Relaxed structures from a DFT study of La on W's site in WS2 (P63/mmc)

They can include metastable forms and reference structures, such as a clean host or a free molecule. Learned potentials proposed many of the starting structures, and made any amorphous part.

A periodic cell (LaS36W17, net moment 3 μB), relaxed in DD-RSH-CAM:
54
Lattice="9.5115 0 0 4.7557 8.2372 0 0 0 12.4942" pbc="T T T"
S 1.831 0.782 1.462
S 7.685 0.778 1.46
S 4.762 0.894 1.529
S 9.516 3.943 1.465
S 7.956 6.424 1.546
S 11.076 6.425 1.531
S 3.158 3.655 1.592
S 6.361 3.655 1.594
S 4.759 6.43 1.592
W 3.257 1.778 3.121
W 6.244 1.779 3.124
La 9.5 1.821 3.115
W 4.754 4.575 3.121
W 7.926 4.674 3.123
W 11.094 4.676 3.12
W 6.426 7.272 3.118
W 9.514 7.326 3.121
W 12.588 7.264 3.118
S 3.157 3.656 4.649
S 6.361 3.656 4.65
S 4.758 6.431 4.646
S 4.76 0.893 4.715
S 7.954 6.427 4.696
S 11.078 6.426 4.71
S 1.828 0.784 4.774
S 7.689 0.781 4.778
S 9.516 3.938 4.775
S 3.172 1.83 7.819
S 6.34 1.83 7.819
S 9.512 1.83 7.815
S 4.756 4.575 7.815
S 7.925 4.576 7.818
S 11.098 4.575 7.817
S 6.34 7.321 7.82
S 9.51 7.322 7.819
S 12.683 7.322 7.818
W 1.59 0.92 9.368
W 4.761 0.92 9.369
W 7.932 0.92 9.367
W 3.177 3.666 9.367
W 6.344 3.666 9.367
W 9.516 3.665 9.366
W 4.76 6.41 9.367
W 7.93 6.411 9.367
W 11.102 6.411 9.366
S 3.17 1.832 10.918
S 6.341 1.832 10.917
S 9.511 1.831 10.919
S 4.755 4.577 10.919
S 7.925 4.576 10.915
S 11.098 4.578 10.915
S 6.34 7.321 10.916
S 9.511 7.32 10.916
S 12.681 7.321 10.915
